First-principles data

Task: estimate the MEAM (force field) result for L11 PtCu [R-3m] (under an applied pressure of 1.5 GPa).
Answer: volume 13.7 A^3/atom

Q: What does PET-OMAD-S (machine-learned potential) give for Li1 Pt5 [P6/mmm]?
A: The volume is 17.2 A^3/atom.

Q: What does GGA-PBEsol give for 2H-SiC [P63mc]?
A: The volume is 10.3 A^3/atom.
Experimentally, it has a volume of 10.34 Å³/atom (diffraction).

Task: estimate the GFN1-xTB (tight binding) result for Ge3 Si1 [P-4m2].
Answer: volume 23.7 A^3/atom

Task: estimate the GGA-PBE result for ilmenite-type MgSiO3 (under an applied pressure of 9 GPa).
Answer: volume 8.7 A^3/atom
When MgSiO3 (R-3) at ambient pressure is measured, the volume is 8.75 Å³/atom (diffraction).

Task: estimate the PET-OMat-S (machine-learned potential) result for YAlN2 [P3m1] (+1% biaxial strain in the (0001) plane).
Answer: volume 14.6 A^3/atom

Q: What does vdW-DF-cx give for C2 Si1 W1 [P-4m2]?
A: The volume is 11.8 A^3/atom.

Task: estimate the DFT-LDA result for C54 TiSi2 [Fddd].
Answer: volume 13.5 A^3/atom
In the lab, it shows a volume of 14.14 Å³/atom (diffraction).

Q: What does DFT-LDA give for KTlO2 [R-3m]?
A: The volume is 15.2 A^3/atom.

Q: What does GGA-PBEsol give for NaCl-type ScAs (under an applied pressure of 5 GPa)?
A: The volume is 18.9 A^3/atom.
When ScAs (Fm-3m) at ambient pressure is measured, the volume is 20.39 Å³/atom (diffraction).

Q: What does PET-MAD-S 1.6 (machine-learned potential) give for O1 P2 Si2 [Cmc21]?
A: The volume is 18.6 A^3/atom.

Task: estimate the r²SCAN result for Be1 Se2 Zn1 [R3m].
Answer: volume 19.9 A^3/atom

Q: What does GGA-PBEsol give for Ta1 W1 [Pm-3m]?
A: The volume is 16.5 A^3/atom.

Q: What does PET-MAD-S 1.6 (machine-learned potential) give for L12 ScPt3 (+4.5% uniaxial deformation along [001])?
A: The volume is 16.1 A^3/atom.
Measurements on unstrained ScPt3 (Pm-3m) find a volume of 15.50 Å³/atom (diffraction).

Q: What does r²SCAN give for hexagonal MgB2 (-2.4% equibiaxial strain in (11-20))?
A: The volume is 9.1 A^3/atom.
Experimentally, unstrained MgB2 (P6/mmm) has a volume of 9.68 Å³/atom (diffraction).

Task: estimate the MACE-MPA-0 (machine-learned potential) result for Au5 Ba1 [P6/mmm].
Answer: volume 23.0 A^3/atom
As measured, it has a volume of 21.23 Å³/atom (diffraction).

Q: What does GGA-PBEsol give for Ag1 Au1 In1 Pd1 [P3m1]?
A: The volume is 20.0 A^3/atom.

Q: What does GGA-PBE give for InAl2N3 [I-4m2]?
A: The volume is 12.3 A^3/atom.

Task: estimate the GGA-PBEsol result for Al3 N1 P2 [P3m1].
Answer: volume 16.8 A^3/atom

Q: What does PW91 give for B3 BeTe (+2% uniaxial deformation along [111])?
A: The volume is 23.1 A^3/atom.

Q: What does Stillinger-Weber (force field) give for wurtzite CdTe [P63mc]?
A: The volume is 34.0 A^3/atom.
Measurements on CdTe (F-43m) find a volume of 34.01 Å³/atom (diffraction).

Q: What does WC give for Ruddlesden-Popper Sr2TiO4 [I4/mmm]?
A: The volume is 13.5 A^3/atom.
Experimentally, it has a volume of 13.58 Å³/atom (diffraction).

Q: What does PET-OMAD-S (machine-learned potential) give for alpha-ThSi2-type LaSi2 [I41/amd]?
A: The volume is 20.9 A^3/atom.

Task: estimate the PET-OMAD-S (machine-learned potential) result for Au3 Cs1 Se2 [P-3m1] (remark: doubtful: it relaxed to a cell whose proportions differ from the given one's by over 8%).
Answer: volume 29.9 A^3/atom
When it is measured, the volume is 29.64 Å³/atom (diffraction).